We ran HSE on CsRbK₂Sr₄Bi₄ (#107) (+1.6% isotropic strain within the (001) plane) and found that its theoretical VBM–CBM gap is 1.05 eV.

We ran r2SCAN+D4 on 3R-LaCuO₂ (-1.6% isotropic strain within the (10-10) plane) and found that its theoretical minimum vertical band gap is 2.594 eV.

We ran r2SCAN+D3(BJ) on BiOF (R-3m) (+3% shear strain between [1-100] and [0001]) (remark: doubtful) and found that its hole conductivity effective mass (directional harmonic mean) is 1.665 m0.

We ran GGA-PBEsol on MgHg5S6 (R32) (remark: doubtful: it relaxed to a cell whose proportions differ from the given one's by over 8%) and found that its bulk modulus is 71 GPa.

When B20 ruthenium monosilicide is calculated with rSCAN, the theoretical minimum vertical band gap is 0.416 eV. As measured, RuSi (P213) has a band gap of 0.31 eV (activated resistivity).

We ran PET-OMat-S (machine-learned potential) on TaWCo₄ (#164) and found that its Hill-averaged shear modulus GH is 100.9 GPa, its aggregate Young's modulus Y (VRH) is 262.8 GPa, its elastic stiffness c11 is 390.9 GPa, its elastic stiffness c12 is 145.2 GPa, its elastic stiffness c13 is 143.0 GPa and its elastic stiffness c33 is 357.2 GPa.

We ran BEEF-vdW on Ta₃TeSe₅ (#8) and found that its theoretical VBM–CBM gap is 0.00 eV.

We ran r2SCAN+rVV10 on TiPtS₂Se₂ (#164) (at the lattice parameters of TiSnS₂Se₂) and found that its theoretical VBM–CBM gap is 0.24 eV.

When AlGa₃Ge₄O₁₄ (#1) is calculated with GGA-PBEsol, the electron effective mass is 0.32 m0.

We ran r²SCAN on MgMn5Se6 (P-62m) and found that its net spin moment is 2.08 Bohr magnetons per atom.

We ran r²SCAN on IrCo₄Pt₂ (#160) and found that its theoretical VBM–CBM gap is 0.00 eV.

When Ta3PdIr2 (P4/mmm) is calculated with MACE-MPA-0 (machine-learned potential), the ΔEf is -0.51 eV/atom.

We ran HSE on CoCu₁₁ (#12) ((010) plane strained biaxially by +4.5%, remaining dimensions unchanged) and found that its theoretical VBM–CBM gap is 0.00 eV.

When 2H-strontium nickelate (+1.6% isotropic strain within the (11-20) plane) is calculated with HSE (remark: doubtful), the hole conductivity effective mass (directional harmonic mean) is 3.992 m0.

When BeCd₆Te₇ (#146) (at the lattice parameters of BeHg₆Te₇) is calculated with PET-OMAD-S (machine-learned potential), the Hill-averaged shear modulus GH is 15.38 GPa, the aggregate Young's modulus Y (VRH) is 40.99 GPa, the elastic stiffness c11 is 64.94 GPa, the elastic stiffness c12 is 30.26 GPa, the elastic stiffness c13 is 26.84 GPa and the elastic stiffness c33 is 69.68 GPa.

When C₁₀H₁₂N₂ (#9) is calculated with rVV10, the theoretical minimum vertical band gap is 2.698 eV.

We ran HSE on MnCo₃Fe₂Ni₂ (#115) (at the lattice parameters of MnCo₃Pt₂Ni₂) and found that its theoretical VBM–CBM gap is 0.00 eV.

We ran Stillinger-Weber (force field) on Cd₅Hg₂Se₂Te₅ (#160) and found that its Hill-averaged shear modulus GH is 20.00 GPa, its aggregate Young's modulus Y (VRH) is 52.28 GPa, its elastic stiffness c11 is 74.29 GPa, its elastic stiffness c12 is 32.13 GPa, its elastic stiffness c13 is 29.20 GPa and its elastic stiffness c33 is 76.77 GPa.

When KTlO (#12) (uniaxial strain ε = -3.6% along [010]) is calculated with TASK, the hole conductivity effective mass (directional harmonic mean) is 1.649 m0.

When PuRh₃ (#221) is calculated with HSE, the cell volume per atom is 15.7 Å^3/atom. Experiment gives it a volume of 16.51 Å³/atom (diffraction).

When HfV (#221) (all spins aligned parallel) is calculated with DFT-LDA (remark: doubtful), the cell volume per atom is 16.4 Å^3/atom.

We ran r²SCAN on In₃Al₂P₄As (#160) and found that its hole conductivity effective mass (directional harmonic mean) is 0.248 m0.

When MnBiO4 (I41/amd) (spins up-up-down-down) is calculated with GGA-PBEsol, the mean NN distance is 1.815 Å.

We ran DFT-LDA on Ru₂Mn (#164) (remark: not the ground state; doubtful) and found that its elastic stiffness c11 is 460.6 GPa, its elastic stiffness c12 is 294.1 GPa, its elastic stiffness c13 is 132.9 GPa, its elastic stiffness c33 is 544.3 GPa, its elastic stiffness c44 is 39.60 GPa and its MCA energy (positive for easy-axis anisotropy) is 0.002 meV per atom.

When InGa3P2Sb2 (Cmm2) (-1.5% uniaxial strain along [100]) is calculated with r²SCAN (remark: doubtful: the gap is so narrow that the bands may be crossed or inverted), the theoretical VBM–CBM gap is 0.13 eV.

We ran r2SCAN+SOC on VPt (P4/mmm) and found that its density of states within about 0.2 eV of the Fermi energy is 0.637 states/eV per atom and its average electron speed at the Fermi level is 4.785 10⁵ m/s.

We ran GGA-PBEsol on WSi2 (Cmcm) and found that its density of states within about 0.2 eV of the Fermi energy is 0.310 states/eV per atom.

When thortveitite (scandium disilicate) (#12) is calculated with HISS+SOC, the theoretical minimum vertical band gap is 7.583 eV.

We ran GGA-PBEsol on nickel titanate (#146) (remark: doubtful: the cell isn't fully relaxed) and found that its cell volume per atom is 9.8 Å^3/atom. Measurements on NiTiO3 (R-3) find a volume of 10.11 Å³/atom (diffraction).

We ran r²SCAN on Co₂Pt₃Ni₂ (#107) (uniaxial strain ε = +1.2% along [110]) and found that its theoretical VBM–CBM gap is 0.00 eV.

We ran GGA-PBEsol on Ti4NiRh (P4/mmm) (-3% biaxial strain in the (001) plane, other dimensions held) and found that its strain energy Es is 36.03 meV per atom and its average in-plane stress (tensile positive) is -13.25 GPa.

When scheelite-type calcium molybdate (#88) (-1% isotropic strain within the (001) plane) is calculated with HSE06@PBE, the theoretical VBM–CBM gap is 5.22 eV. When unstrained CaMoO4 (tetragonal scheelite, I41/a) is measured, the band gap is 3.79 eV (powder, UV-vis diffuse reflectance).